First-principles data

crystal & space group & system & method & remark & cell volume per atom [Å³/atom] & measured \\
\hline
Al$_{5}$C$_{3}$N & P6$_{3}$mc, No. 186 & (0001) biaxial strain, ε = -2% & PBEsol & - & 11 & unstrained Al5C3N (P63mc): volume 11.22 Å³/atom (diffraction) \\
Ag$_{2}$K$_{6}$IBr$_{3}$ & C2, No. 5 & - & PET-MAD-S 1.6 (machine-learned potential) & - & 39 & - \\
Mg$_{4}$Hg$_{3}$Se$_{7}$ & R3, No. 146 & - & PBEsol & - & 27 & - \\
BaCO$_{3}$ & R32, No. 155 & - & r2SCAN & - & 17 & BaCO3 (Pnma): volume 15.22 Å³/atom (diffraction) \\
Mo$_{5}$Ti$_{2}$Ta & I4/mmm, No. 139 & - & r²SCAN+SOC & - & 16 & - \\
PdCoO$_{2}$ delafossite & - & - & r2SCAN & - & 10 & - \\
NaHSe & R3m, No. 160 & - & PBEsol & - & 19 & - \\
VNb$_{2}$Hf$_{2}$N$_{5}$ & P3m1, No. 156 & - & r2SCAN & - & 11 & - \\
Sn$_{3}$CuBa & I4mm, No. 107 & (100) biaxial strain, ε = -1% & r2SCAN & - & 27 & - \\
V$_{2}$HfTiN$_{4}$ & P3m1, No. 156 & - & HSE06 & - & 11 & - \\
BiYO$_{4}$ & I4$_{1}$/amd, No. 141 & - & r²SCAN+D3(BJ)-ATM & - & 15 & - \\
CrGe & P2$_{1}$3, No. 198 & (001) biaxial strain, ε = +1.5% & HISS & doubtful & 17 & - \\
SrSiAsP & I212121 & - & HSE06 & - & 24 & - \\
SnHgSeTe & P63mc & - & vdW-DF & - & 38 & - \\
ScAlN2 & P4/mmm & at 3 GPa & LDA & - & 10 & - \\
Al$_{6}$AsP$_{2}$Sb$_{3}$ & C2/m, No. 12 & - & HSE06 & - & 20 & - \\
NbZr$_{6}$ & R$\bar{3}$, No. 148 & - & BEEF-vdW & - & 22 & - \\
Ni$_{2}$TiMg & Fm$\bar{3}$m, No. 225 & - & r2SCAN & - & 13 & - \\
Sc8LiMg3 & Cm & - & PBEsol & - & 23 & - \\
Cu$_{3}$YP & P4mm, No. 99 & - & PBEsol & - & 15 & - \\
AlGaInAs$_{3}$ & C222$_{1}$, No. 20 & - & HSE06 & - & 25 & - \\
Co$_{3}$FeCa$_{2}$Si$_{2}$P$_{2}$ & C2, No. 5 & - & HSE06 & - & 14 & - \\
CdGeP$_{2}$ chalcopyrite & - & (001) biaxial strain, ε = -1% & HSE06 & - & 22 & unstrained CdGeP2 (I-42d): volume 22.15 Å³/atom (diffraction) \\
RuZrLiSb & F$\bar{4}$3m, No. 216 & - & PET-OMAD-S (machine-learned potential) & - & 16 & - \\